DFT results

| Crystal | Symmetry | Case | Method | Remark | Result | experimental value |
|---|---|---|---|---|---|---|
| C4 Ca1 Y1 | Cmmm, no. 65 | - | RPA@r2SCAN | doubtful: it includes the strain energy of another functional's geometry | E_f -0.27 eV atom⁻¹ | - |
| Ba2 Hf1 O6 Sc1 | Fm-3m, no. 225 | - | LAK | - | mean atomic volume 15.0 Å3/atom | - |
| zircon-type HfSiO4 | - | under biaxial strain of -2% in the (110) plane | SevenNet-l3i5 (machine-learned potential) | - | total energy per atom referenced to zero strain 8.794 meV per atom; ⟨σ∥⟩ (tension positive) -6.455 GPa | - |
| A15 W | - | under biaxial strain of +1.2% in the (110) plane | r2SCAN | - | DOS within ~0.2 eV of EF 0.293 states/eV per atom; total energy per atom referenced to zero strain 7.524 meV per atom; ⟨σ∥⟩ (tension positive) 6.089 GPa | - |
| TlLiCu2Br4 | I222 | - | HSEsol | without LO-TO splitting | highest-frequency Γ mode without LO–TO splitting 311 cm-1 | - |
| La3 Ru1 Zn2 | P4/mmm, no. 123 | under biaxial strain of -0.8% in the (001) plane | MACE-MPA-0 (machine-learned potential) | - | mean atomic volume 25.1 Å3/atom | - |
| Mg1 Nb2 Rh3 | P4/mmm, no. 123 | - | PET-OMat-S (machine-learned potential) | - | shear modulus (VRH average) 58.83 GPa; polycrystalline Young's modulus (Hill) 157.0 GPa; C11 229.6 GPa; C12 113.9 GPa; C13 129.8 GPa; C33 217.2 GPa | - |
| Li2GaAlSe2S2 | C2 | - | HSE06 | - | computed lowest direct bandgap 3.208 eV | - |
| B2 Ga2 N1 Sr1 | I4/mmm, no. 139 | - | TM | - | mean atomic volume 13.2 Å3/atom | - |
| Li3 Nb1 O4 | I4/mmm, no. 139 | P = 3 GPa | r2SCAN+SOC | - | mean atomic volume 8.7 Å3/atom | Li3 Nb1 O4 (C2/m) at ambient pressure: volume = 9.48 Å³/atom (300 K, diffraction) |
| As1 Cu3 Se4 | P-43m, no. 215 | P = 1.5 GPa | PET-OMat-S (machine-learned potential) | - | mean atomic volume 21.6 Å3/atom | - |
| Al2 Pt1 Ta1 | Cmmm, no. 65 | - | AM05 | - | mean atomic volume 15.3 Å3/atom | - |